{"compound": "CaMgZnAl", "space_group": "F-43m", "method": "HSE06", "second-order elastic constant C44 [GPa]": 42.79, "Poisson's ratio (Voigt–Reuss–Hill average)": 0.238, "aggregate compressional wave velocity VP [km/s]": 5.136, "transverse wave speed cT in a polycrystalline solid [km/s]": 3.012, "Debye temperature from elastic constants [K]": 357.3}
{"compound": "trirutile-type MgTa2O6", "system": "biaxial ε∥ = +1.5%, (001) plane", "experimental value": "unstrained MgTa2O6 (P42/mnm): refractive index 2.07 (in the basal plane, direct focusing in a polarizing microscope)", "method": "PBEsol", "lowest Γ-point phonon frequency excluding acoustic modes (imaginary reported as negative) [cm-1]": 22.12, "average high-frequency dielectric constant": 5.115, "directionally averaged long-wavelength refractive index": 2.262, "double refraction (ne − no)": 0.090}
{"compound": "orthorhombic Bi2SiO5", "space_group": "Cmc21", "system": "biaxial ε∥ = -0.5%, (100) plane", "method": "r2SCAN", "lowest Γ-point phonon frequency excluding acoustic modes (imaginary reported as negative) [cm-1]": 54.88, "average high-frequency dielectric constant": 4.563, "directionally averaged long-wavelength refractive index": 2.136}
{"compound": "Hf2ZrIr6Pt3", "space_group": "C2/m", "system": "biaxial ε∥ = -1.5%, (001) plane", "method": "r2SCAN", "DOS within ~0.4 eV of EF [states/eV per atom]": 0.453, "E_strained − E_unstrained [meV per atom]": 14.44, "half-trace of the in-plane stress tensor (compression negative) [GPa]": -10.29}
{"compound": "Ga4AlN3As2", "space_group": "Imm2", "method": "r²SCAN+D4", "DOS within ~0.2 eV of EF [states/eV per atom]": 0.046}
{"compound": "CsCaLaCl6", "space_group": "P312", "method": "PBEsol", "bulk modulus K [GPa]": 12}
{"compound": "CaPtAl", "space_group": "P-62m", "method": "PBEsol", "formation energy [eV atom⁻¹]": -0.89}
{"compound": "CuC4N2H4Cl2", "space_group": "C2/m", "system": "pressurized to 3 GPa", "method": "PBEsol+SOC", "magnetic moment [Bohr magnetons per atom]": 0.08}
{"compound": "In3AlN4", "space_group": "P-43m", "system": "biaxial ε∥ = -1%, (001) plane", "method": "r2SCAN", "E_strained − E_unstrained [meV per atom]": 1.697, "half-trace of the in-plane stress tensor (compression negative) [GPa]": -1.821}
{"compound": "Ti3InZn2", "space_group": "P4/mmm", "method": "PET-OMAD-S (machine-learned potential)", "second-order elastic constant C44 [GPa]": 87.42, "Poisson's ratio (Voigt–Reuss–Hill average)": 0.303, "aggregate compressional wave velocity VP [km/s]": 5.158, "transverse wave speed cT in a polycrystalline solid [km/s]": 2.742, "Debye temperature from elastic constants [K]": 361.6}
{"compound": "Mn2PtPd", "space_group": "P4/mmm", "method": "HSE06", "remark": "not the ground state", "transverse wave speed cT in a polycrystalline solid [km/s]": 2.179, "Debye temperature from elastic constants [K]": 292.4}
{"compound": "Mg3ZnTe4", "space_group": "R-3m", "method": "TASK", "computed bandgap energy [eV]": 0.90}
{"compound": "Ag3Sn", "space_group": "I4/mmm", "method": "PBEsol", "DOS within ~0.2 eV of EF [states/eV per atom]": 0.281, "average Fermi velocity [10⁵ m/s]": 9.337, "unscreened plasma energy averaged over polarisation directions [eV]": 6.928, "in-plane Drude plasma frequency [eV]": 7.253, "bare c-axis plasma frequency ωp,c [eV]": 6.227, "direction-averaged ρλ [10⁻¹⁶ Ω m²]": 11.03}
{"compound": "Cr2Tl", "space_group": "I4/mmm", "method": "mBEEF", "atomic volume [Å3/atom]": 14.6}
{"compound": "Sc2PtO2", "space_group": "I4/mmm", "method": "PBEsol", "formation energy [eV atom⁻¹]": -2.53}
{"compound": "Co9NiIr2", "space_group": "P-62m", "method": "r2SCAN", "computed bandgap energy [eV]": 0.00}